Task: estimate the LMBJ result for CsHgF in P4/nmm, no. 129.
Answer: hole mass (harmonic mean over directions) 1.701 m_e

Measurements on unstrained NbTe2 (monoclinic distorted 1T, C2/m) find a highest zone-centre phonon of 254.1 cm⁻¹ (Raman spectroscopy).
Q: What does rVV10 give for 1T-NbTe₂ (-1% uniaxial strain along [1-100]) (remark: without LO-TO splitting)?
A: The top optical phonon is 246 cm-1.

Task: estimate the PBEsol+DMFT result for Li₂Ni₃Si in R-3m, no. 166.
Answer: largest lasting moment of a d shell in the paramagnet 0.076 μB, largest instantaneous moment of a d shell 0.964 μB and mass enhancement of the quasiparticles 1.382

Q: What does DFT-r2SCAN give for SrAgSi in P6₃/mmc, no. 194 (on the lattice of SrCuSi)?
A: The mean distance to the nearest neighbour is 2.682 Å and the mean distance from the Ag site to its 3 nearest neighbours is 2.357 Å.